Computed values

According to r2SCAN meta-GGA, PtAu₃ (P4/mmm, tetragonal) has a volume of 17.0 Å3/atom.
According to r2SCAN meta-GGA, Pt₂Pd₃Li (P4/mmm, tetragonal) has an a-axis lattice constant of 2.762 Å, a unit-cell edge length c of 11.34 Å, a D_calc of 13.75 g cm⁻³, a mean nearest-neighbour distance of 2.677 Å and a mean nearest-neighbour (NN) distance of lithium for a coordination number of 12 of 2.648 Å.
According to r2SCAN+rVV10, Pd₂B (C2/m, monoclinic) has a DOS near EF (about ±0.2 eV) of 0.339 states/eV per atom.
At the HISS+SOC level, Sr₂Hf₃O₈ (C2/m, monoclinic) (at 1.5 GPa) shows a calculated bandgap of 6.79 eV.
According to PBEsol+D3(BJ), CaIn₃ (Pm3̄m, cubic) has a DOS near EF (about ±0.2 eV) of 0.410 states/eV per atom.
According to GGA-PBEsol, Lu₃ScS₈ (P1, triclinic) has a transverse wave speed cT in a polycrystalline solid of 2.529 km s⁻¹ and a Debye temperature from elastic constants of 308.1 K.
At the r2SCAN+rVV10 level, SrPbO₃ (C2/m, monoclinic) shows a hole effective mass (harmonic mean over directions) of 1.758 m₀.
According to HSE06 hybrid DFT, ordered K₁.₂₅Li₀.₇₅O (P4̄3m, cubic) has a ΔEf of -1.00 eV per atom.
At the HSE06 hybrid DFT level, Li₂MgHgSb₂ (P4̄m2, tetragonal) shows a calculated minimum vertical band gap of 0.726 eV.
According to HSE12+SOC, η-AuSn₄ (Ccce, orthorhombic) (+0.8% strain applied along the [001] axis) has a volume of 25.2 Å3/atom. When unstrained AuSn4 (Aea2) is measured, the volume is 24.84 Å³/atom (diffraction).
According to GGA-PBEsol, Mg₄PdTl (I422, tetragonal) (remark: without LO-TO splitting) has a highest phonon wavenumber at q = 0 (without LO–TO splitting) of 255 cm-1.
At the WC level, Sc₃In₃YN₇ (R3m, rhombohedral) shows a calculated minimum vertical band gap of 1.817 eV.
At the mTASK level, Na₂AcLaSe₄ (P2/m, monoclinic) (at the lattice parameters of Na₂AcYSe₄) shows a calculated bandgap of 3.64 eV.
At the HSE06 hybrid DFT level, ZrPtGe (P6₃mc, hexagonal) (remark: doubtful: it includes the strain energy of another functional's geometry) shows an E − E(F4̄3m) of 66.58 meV/atom.
At the r2SCAN meta-GGA level, In₂AlN₃ (P3m1, trigonal) (-1.5% [0001] uniaxial strain, lateral dimensions fixed) shows an E_strained − E_unstrained of 3.445 meV/atom and a σ (uniaxial, tension positive) of -5.028 GPa.
According to sX-LDA, HfSeTe (P3m1) (at 6 GPa) has a calculated bandgap of 0.00 eV.
At the r2SCAN50 level, SrTa2S5O (Cm) (-1% uniaxial strain along [001]) shows a calculated minimum vertical band gap of 4.508 eV.
At the mBEEF level, CdHg₂ZnTe₄ (Pmm2, orthorhombic) (remark: doubtful: the gap is so narrow that the bands may be inverted) shows an electron effective mass of 0.02 m₀.
At the HSE06 hybrid DFT level, SrZrN₂ (R3̄m, rhombohedral) ((0001)-plane biaxial strain: +3.6%, cell clamped out of plane) shows a calculated minimum vertical band gap of 1.768 eV, an E_strained − E_unstrained of 45.17 meV/atom and a mean in-plane stress (negative in compression) of 13.07 GPa.
At the GGA-PBEsol level, Zr₄Rh₄BiSb₃ (P4̄3m, cubic) (remark: doubtful) shows a static dielectric constant κ of 23.3.
According to DD-r2SCANH, Mg₃GeS₄ (I4̄2m, tetragonal) has a calculated minimum vertical band gap of 3.321 eV.
At the r2SCAN+rVV10 level, CuBi₂F₈ (C2/m, monoclinic) (remark: doubtful) shows a hole effective mass (harmonic mean over directions) of 4.002 m₀.
According to DD-RSH-CAM, ordered Mg₀.₅Hg₀.₅O (R3̄m, rhombohedral) (+2% [11̄00] uniaxial strain, lateral dimensions fixed) has a calculated bandgap of 4.26 eV.
At the AM05 level, La3FeRu2Co6 (C2/m) shows a calculated bandgap of 0.00 eV.